NaCl-type indium(II) telluride / vdW-DF3-opt2 / TO phonon at Γ: 86.3 cm⁻¹
holmium manganite in #185 / r2SCAN+D4 / volume: 12.1 Å³/atom; vs measured: volume 12.43 Å³/atom (diffraction)